Computed values

Experiment gives BaB6 (Pm-3m) a Debye temperature of 824 K. When barium hexaboride (No. 221) is calculated with PET-OMAD-S (machine-learned potential), the polycrystalline longitudinal elastic wave velocity vl is 8.866 km s⁻¹, the speed of sound (shear waves, polycrystal) is 5.805 km s⁻¹ and the Debye temperature from elastic constants is 852.9 K. When PbTe (Fm-3m) is measured, the longitudinal speed of sound is 2.91 km/s (rock-salt, ultrasonic), the transverse speed of sound is 1610 m/s, or 1.61 km/s (300 K, ultrasonic pulse-echo) and the Debye temperature is 136 K (from elastic constants, ultrasonic wave velocity). We ran PBEsol on B1 lead telluride and found that its polycrystalline longitudinal elastic wave velocity vl is 3.128 km s⁻¹, its speed of sound (shear waves, polycrystal) is 1.809 km s⁻¹ and its Debye temperature from elastic constants is 185.8 K. When AgAl3 intermetallic (No. 221) is calculated with PET-OMAD-S (machine-learned potential), the polycrystalline longitudinal elastic wave velocity vl is 5.309 km s⁻¹, the speed of sound (shear waves, polycrystal) is 2.630 km s⁻¹ and the Debye temperature from elastic constants is 346.3 K. We ran PBEsol on O8SiSn3 (No. 71) and found that its polycrystalline longitudinal elastic wave velocity vl is 7.126 km s⁻¹, its speed of sound (shear waves, polycrystal) is 3.755 km s⁻¹ and its Debye temperature from elastic constants is 560.6 K. When NaCl (Fm-3m) is measured, the longitudinal speed of sound is 4.6 km/s (halite), the transverse speed of sound is 2.603 km/s (rock salt, 295 K, Hill average of measured single-crystal constants, ultrasonic pulse) and the Debye temperature is 280 K (calorimetric, Debye fit near T = 0.3 theta). We ran PBEsol on rock-salt NaCl (Fm-3m) and found that its polycrystalline longitudinal elastic wave velocity vl is 4.620 km s⁻¹, its speed of sound (shear waves, polycrystal) is 2.650 km s⁻¹ and its Debye temperature from elastic constants is 313.3 K. When Mo3Ni (Pm-3m) is calculated with EAM (force field), the polycrystalline longitudinal elastic wave velocity vl is 4.000 km s⁻¹, the speed of sound (shear waves, polycrystal) is 1.815 km s⁻¹ and the Debye temperature from elastic constants is 242.7 K. We ran PBEsol on antifluorite beryllium carbide (+0.8% strain applied along the [111] axis) and found that its polycrystalline longitudinal elastic wave velocity vl is 14.43 km s⁻¹, its speed of sound (shear waves, polycrystal) is 9.738 km s⁻¹ and its Debye temperature from elastic constants is 1678 K. When antifluorite Li2Se (Fm-3m) is calculated with PET-OMAD-S (machine-learned potential), the polycrystalline longitudinal elastic wave velocity vl is 4.730 km s⁻¹, the speed of sound (shear waves, polycrystal) is 2.853 km s⁻¹ and the Debye temperature from elastic constants is 361.5 K. Measurements on unstrained ZnSe (F-43m) find a longitudinal speed of sound of 4.58 km/s and a transverse speed of sound of 2.46 km/s. Measurements on unstrained ZnSe (cubic, F-43m) find a Debye temperature of 270 K (single crystal). We ran PBEsol on zinc selenide (+2% (001) biaxial strain) and found that its polycrystalline longitudinal elastic wave velocity vl is 4.329 km s⁻¹, its speed of sound (shear waves, polycrystal) is 2.319 km s⁻¹ and its Debye temperature from elastic constants is 272.5 K. We ran PBEsol on L12 Cu3Pt (3 GPa) and found that its polycrystalline longitudinal elastic wave velocity vl is 4.769 km s⁻¹, its speed of sound (shear waves, polycrystal) is 2.233 km s⁻¹ and its Debye temperature from elastic constants is 325.4 K. We ran PBEsol on Al2BP3 (No. 44) and found that its polycrystalline longitudinal elastic wave velocity vl is 8.565 km s⁻¹, its speed of sound (shear waves, polycrystal) is 4.941 km s⁻¹ and its Debye temperature from elastic constants is 633.4 K. We ran PET-MAD-S 1.6 (machine-learned potential) on Ca3AsCl3 (Pm-3m) (on the lattice of Ca3PCl3) and found that its polycrystalline longitudinal elastic wave velocity vl is 5.575 km s⁻¹, its speed of sound (shear waves, polycrystal) is 3.312 km s⁻¹ and its Debye temperature from elastic constants is 367.4 K. Experimentally, Ge (Fd-3m) at ambient pressure has a longitudinal speed of sound of 5400 m/s, or 5.4 km/s (low frequency) and a transverse speed of sound of 3.18 km/s (298 K, quasi-isotropic). Experimentally, Ge (diamond type, Fd-3m) at ambient pressure has a Debye temperature of 360 K. When germanium (3 GPa) is calculated with PET-OMAD-S (machine-learned potential), the polycrystalline longitudinal elastic wave velocity vl is 4.873 km s⁻¹, the speed of sound (shear waves, polycrystal) is 2.700 km s⁻¹ and the Debye temperature from elastic constants is 320.3 K. Measurements on GaSb (F-43m) at ambient pressure find a longitudinal speed of sound of 4.26 km/s (298 K) and a transverse speed of sound of 2.52 km/s. Measurements on GaSb (zincblende, F-43m) at ambient pressure find a Debye temperature of 266 K (300 K). We ran PET-OMAD-S (machine-learned potential) on zinc-blende GaSb (F-43m) (at 3 GPa) and found that its polycrystalline longitudinal elastic wave velocity vl is 4.063 km s⁻¹, its speed of sound (shear waves, polycrystal) is 2.107 km s⁻¹ and its Debye temperature from elastic constants is 234.1 K. When Rh4Al3Zn intermetallic (No. 229) is calculated with PBEsol, the polycrystalline longitudinal elastic wave velocity vl is 6.402 km s⁻¹, the speed of sound (shear waves, polycrystal) is 3.575 km s⁻¹ and the Debye temperature from elastic constants is 502.5 K. When A15 SbTa3 is calculated with PET-OMAD-S (machine-learned potential), the polycrystalline longitudinal elastic wave velocity vl is 4.484 km s⁻¹, the speed of sound (shear waves, polycrystal) is 2.429 km s⁻¹ and the Debye temperature from elastic constants is 308.1 K. When Zr3TiNi4Sn4 intermetallic (No. 215) is calculated with PBEsol, the polycrystalline longitudinal elastic wave velocity vl is 5.517 km s⁻¹, the speed of sound (shear waves, polycrystal) is 3.148 km s⁻¹ and the Debye temperature from elastic constants is 395.8 K. As measured, unstrained CsAu (CsCl type, Pm-3m) has a Debye temperature of 72 K (from Moessbauer data, at 1 bar, Au-197 Moessbauer). When cesium auride (No. 221) (+2.4% (110) biaxial strain) is calculated with PBEsol, the polycrystalline longitudinal elastic wave velocity vl is 1.750 km s⁻¹, the speed of sound (shear waves, polycrystal) is 1.008 km s⁻¹ and the Debye temperature from elastic constants is 100.0 K. We ran PBEsol on cubic antiperovskite rubidium auride oxide and found that its polycrystalline longitudinal elastic wave velocity vl is 2.552 km s⁻¹, its speed of sound (shear waves, polycrystal) is 1.442 km s⁻¹ and its Debye temperature from elastic constants is 149.1 K. When ZrHg3 (Pm-3m) is calculated with PET-OMAD-S (machine-learned potential), the polycrystalline longitudinal elastic wave velocity vl is 3.200 km s⁻¹, the speed of sound (shear waves, polycrystal) is 1.474 km s⁻¹ and the Debye temperature from elastic constants is 180.1 K. When cesium rubidium fluoride (Cs3RbF4) (No. 221) is calculated with LDA, the polycrystalline longitudinal elastic wave velocity vl is 3.237 km s⁻¹, the speed of sound (shear waves, polycrystal) is 1.614 km s⁻¹ and the Debye temperature from elastic constants is 188.0 K. Measurements on Nb0.5Mo0.5 (alloy, bcc, Im-3m) find a Debye temperature of 380 K (calorimetric). We ran PET-OMAD-S (machine-learned potential) on NbMo intermetallic (No. 221) and found that its polycrystalline longitudinal elastic wave velocity vl is 5.365 km s⁻¹, its speed of sound (shear waves, polycrystal) is 2.429 km s⁻¹ and its Debye temperature from elastic constants is 321.6 K. We ran PBEsol on AsB2Sb (No. 160) (+0.75% strain applied along the [0001] axis) and found that its polycrystalline longitudinal elastic wave velocity vl is 6.599 km s⁻¹, its speed of sound (shear waves, polycrystal) is 4.188 km s⁻¹ and its Debye temperature from elastic constants is 546.5 K. We ran PBEsol on lead molybdenum tungsten oxide (Pb2MoWO8) (No. 82) and found that its polycrystalline longitudinal elastic wave velocity vl is 3.766 km s⁻¹, its speed of sound (shear waves, polycrystal) is 1.838 km s⁻¹ and its Debye temperature from elastic constants is 250.7 K. Measurements on ZrC (Fm-3m) at ambient pressure find a longitudinal speed of sound of 8.24 km/s (298 K) and a Debye temperature of 649 K (calorimetric, per gram-atom basis, average or preferred value, low-temperature heat capacity). When rock-salt ZrC (Fm-3m) (at 8 GPa) is calculated with PET-OMAD-S (machine-learned potential), the polycrystalline longitudinal elastic wave velocity vl is 7.940 km s⁻¹, the speed of sound (shear waves, polycrystal) is 4.672 km s⁻¹ and the Debye temperature from elastic constants is 668.3 K. When Cs4F3H (No. 221) is calculated with PBEsol, the polycrystalline longitudinal elastic wave velocity vl is 2.779 km s⁻¹, the speed of sound (shear waves, polycrystal) is 1.506 km s⁻¹ and the Debye temperature from elastic constants is 166.7 K. We ran PET-MAD-S 1.6 (machine-learned potential) on Au2S (Pn-3m) and found that its polycrystalline longitudinal elastic wave velocity vl is 2.839 km s⁻¹, its speed of sound (shear waves, polycrystal) is 0.754 km s⁻¹ and its Debye temperature from elastic constants is 87.83 K. When Y3Ag2Ir intermetallic (No. 164) is calculated with PBEsol, the polycrystalline longitudinal elastic wave velocity vl is 4.078 km s⁻¹, the speed of sound (shear waves, polycrystal) is 2.040 km s⁻¹ and the Debye temperature from elastic constants is 245.0 K. We ran PET-OMAD-S (machine-learned potential) on A15 SiW3 and found that its polycrystalline longitudinal elastic wave velocity vl is 5.200 km s⁻¹, its speed of sound (shear waves, polycrystal) is 2.806 km s⁻¹ and its Debye temperature from elastic constants is 380.4 K. In the lab, AlHfPd2 (Fm-3m) shows a Debye temperature of 177 K (cubic Heusler, calorimetric, heat capacity). When L21 AlHfPd2 is calculated with PET-OMAD-S (machine-learned potential), the polycrystalline longitudinal elastic wave velocity vl is 4.189 km s⁻¹, the speed of sound (shear waves, polycrystal) is 1.490 km s⁻¹ and the Debye temperature from elastic constants is 199.9 K. We ran PBEsol on aluminum gallium antimonide (Al3GaSb4) (No. 215) and found that its polycrystalline longitudinal elastic wave velocity vl is 4.517 km s⁻¹, its speed of sound (shear waves, polycrystal) is 2.542 km s⁻¹ and its Debye temperature from elastic constants is 273.6 K. When molybdenum tungsten carbide (MoWC) (No. 31) is calculated with PBEsol, the polycrystalline longitudinal elastic wave velocity vl is 6.555 km s⁻¹, the speed of sound (shear waves, polycrystal) is 3.633 km s⁻¹ and the Debye temperature from elastic constants is 523.0 K.